Calculated properties

TiPtSi2 [Pmn2_1], (100) slab, 6.1 Å film; MACE-MPA-0 (machine-learned potential); γ_surf 1.2 J/m²
LaMnAs [P4/nmm]; LDA; magnetic moment per atom 0.3 μB per atom
Sc2O3 [R-3c], (0001) slab, 9.6 Å film; PBEsol; EA 3.9 eV
TiWS2Se2, 2D slab; r2SCAN; electronic DOS in a window of about ±0.4 eV centered on the Fermi energy 0.361 states/eV per atom
L10 NiCu, (110) slab, 10.5 Å film; PBEsol; mean nearest-neighbor separation 2.442 Å; film thickness (nucleus to nucleus) 8.736 Å; shortest nearest-neighbor distance 2.407 Å
Bi2SnGeO7 [Imma]; SevenNet-l3i5+D3(BJ) (machine-learned potential); bulk modulus B 180 GPa
BaZrO3 [I4/mcm]; PBE; computed width of the largest electronic gap close to EF 3.184 eV; computed electronic gap between occupied and empty levels 3.184 eV; vs experiment: BaZrO3 (cubic perovskite, Pm-3m): band gap 4.8 eV (powder, UV-visible spectroscopy)
Mn3Si [Fm-3m]; PBEsol (remark: doubtful); electronic DOS in a window of about ±0.4 eV centered on the Fermi energy 0.859 states/eV per atom; spin polarization near EF 69.32 %; largest atomic spin magnetic moment 2.239 μB; vs experiment: ordered moment 1.72 μB (DO3, for Mn, B site)